formula; symmetry; system; theory; remark; result; measured
cesium sodium antimonide (CsNa2Sb); R3m; -; HSE06; -; calculated band-gap energy 0.66 eV; -
O2SSeSnSr2; Cm; ε_biax = -1% in the (100) plane; r2SCAN; -; total (electronic + ionic) dielectric constant 16.0; -
Au2S2Se2SiZn; C2; -; HSE06; doubtful: it relaxed to a cell whose proportions differ from the given one's by over 8%; mean atomic volume 23.4 Å^3/atom; -
TiAg3 intermetallic; P63/mmc; ε_biax = +2% in the (0001) plane; r2SCAN; -; net spin moment 0.42 μB/atom; -
As3In4N; Pm-3m; -; HSE06; -; "density of states within about 0.4 eV of the Fermi energy 0.398 states/eV per atom; largest normal-mode wavenumber at the simulation cell's Brillouin-zone center 207.8 cm^-1"; -
AlGa3In2NP5; Cm; -; GFN1-xTB (tight binding); -; largest normal-mode wavenumber at the simulation cell's Brillouin-zone center 429.3 cm^-1; -
OPo2Rb6; P-3m1; -; PET-MAD-S 1.6 (machine-learned potential); -; lowest ω_opt(Γ) (< 0 if imaginary) 29.28 cm^-1; -
Zr2Se; P63/mmc; -; PET-OMat-S (machine-learned potential); -; lowest ω_opt(Γ) (< 0 if imaginary) 86.07 cm^-1; -
ordered Rb0.2Cs0.4K0.4F; C2/m; -; PBEsol; -; mean atomic volume 22.4 Å^3/atom; -
HfInSSe; R3m; -; RPA@r²SCAN; doubtful: it includes the strain energy of another functional's geometry; formation energy from the elements -1.16 eV per atom; -
rubidium calcium magnesium arsenide (Rb2CaMgAs2); P-4m2; -; r2SCAN; -; mean atomic volume 31.7 Å^3/atom; -
Ti6Al3C2N; Cm; -; HSE06; -; mean atomic volume 13.4 Å^3/atom; -
C4Ge2Si5Ta; P3m1; -; vdW-DF-cx; -; density of states within about 0.4 eV of the Fermi energy 0.283 states/eV per atom; -
cesium sodium mercury antimonide (Cs2Na2HgSb2); R-3m; lattice fixed to that of Cs2Na2HgAs2; PET-OMat-S+D3(BJ) (machine-learned potential); -; lowest ω_opt(Γ) (< 0 if imaginary) 26.68 cm^-1; -
titanium vanadium carbide (TiV2C); Cmcm; -; r²SCAN+SOC; -; formation energy from the elements -0.47 eV per atom; -
Al2BiGa3P4; R3m; -; SOGGA; -; density of states within about 0.2 eV of the Fermi energy 0.128 states/eV per atom; -
Na2O6SiTe; R3; -; r²SCAN+D3(BJ); -; "lowest ω_opt(Γ) (< 0 if imaginary) 201.5 cm^-1; average high-frequency dielectric constant 2.980; long-wavelength refractive index n∞ averaged over polarisation directions 1.726; refractive index difference ne − no -0.189"; -
manganese silver tin telluride (MnAg2SnTe4); I-42m; -; r2SCAN; -; net spin moment 0.62 μB/atom; -
As2ClFO6Ti; P3; -; rVV10; doubtful: it relaxed to a cell whose proportions differ from the given one's by over 8%; electron band mass 1.96 m_e; -
BaHfV2O8; P-3m1; -; PBEsol; without LO-TO splitting; top zone-centre optical mode 974 cm^-1; -
LiBC4N4; P-43m; -; r²SCAN+D3(BJ)-ATM; -; total (electronic + ionic) dielectric constant 2.8; -
TiCoAgCu; P4mm; at 2 GPa; PBEsol; -; "density of states within about 0.2 eV of the Fermi energy 0.905 states/eV per atom; mean Fermi velocity ⟨vF⟩ 2.168 10⁵ m/s; direction-averaged Drude plasma frequency 3.703 eV; ωp (basal plane) 4.086 eV; bare c-axis plasma frequency ωp,c 2.780 eV; (ρλ)_avg over directions 11.50 10⁻¹⁶ Ω m²"; -
TiAg2 intermetallic; P6/mmm; -; r2SCAN; -; "calculated density 8.619 g/cm3; average distance from each atom to its closest neighbor 2.694 Å; a-axis lattice constant 4.660 Å; lattice parameter c 2.701 Å; minimum nearest-neighbour distance for Ag 2.690 Å"; -
beryllium cadmium telluride (Be3CdTe4); P-43m; -; PET-MAD-S 1.6 (machine-learned potential); -; "mean κ_lat (T = 300 K) 12.92 W/m·K; lattice thermal conductivity (κxx + κyy + κzz)/3 at 300 K with one isotope per element 13.57 W/m·K"; -
copper uranium oxide (Cu3UO4); I4/mmm; -; r2SCAN; -; mean atomic volume 11.2 Å^3/atom; -
ordered Ba0.5Ca0.5As; P-6m2; -; PBEsol; -; lowest ω_opt(Γ) (< 0 if imaginary) 96.45 cm^-1; -
Be3CdSe3Te; R3m; -; PBEsol+U; -; calculated band-gap energy 1.65 eV; -
ScRhPtPd; Pmmm; -; LDA; -; mean atomic volume 14.7 Å^3/atom; -
CdS2SeZn2; C222; ε_biax = +1% in the (001) plane; HISS; -; "calculated lowest direct band-gap energy E_dir 2.376 eV; energy relative to the unstrained structure 1.525 meV/atom; mean in-plane normal stress in the tension-positive convention 1.202 GPa"; -
zinc tin fluoride (ZnSnF6); R-3; ε_biax = -3% in the (0001) plane; r2SCAN; -; "a-axis lattice constant 4.985 Å; lattice parameter c 14.20 Å; calculated density 4.858 g/cm3; average distance from each atom to its closest neighbor 1.979 Å; minimum distance from Zn to its nearest neighbors 2.017 Å; maximum first-shell Zn–neighbour separation r_max 2.017 Å"; unstrained ZnSnF6 (R-3): a = 5.216, c = 13.801 Å (powder)
ScAgZnAl intermetallic; F-43m; +3% (001) biaxial strain, out-of-plane dimension fixed; MACE-MPA-0 (machine-learned potential); -; lowest ω_opt(Γ) (< 0 if imaginary) 98.01 cm^-1; -
Y4InZn intermetallic; P4/mmm; lattice fixed to that of Y4AuZn; PBEsol; -; density of states within about 0.2 eV of the Fermi energy 1.155 states/eV per atom; -